Calculated properties

MACE-MPA-0 (machine-learned potential) predicts that CrCu5 (space group Cmmm) has a V/N of 12.6 Å3/atom.
DFT (PBEsol) gives Be2Hf (space group P6/mmm) (+1.5% uniaxial strain along [11-20]) a V/N of 13.0 Å3/atom.
DFT (PBEsol) gives Hf2Ga3 (space group Cmcm) a V/N of 17.3 Å3/atom. As measured, Hf2Ga3 (Fdd2) has a volume of 17.53 Å³/atom (diffraction).
PET-OMAD-S (machine-learned potential) gives Hf4ZnGaN2 (space group P-6m2) (+1% uniaxial strain along [11-20]) a V/N of 15.2 Å3/atom.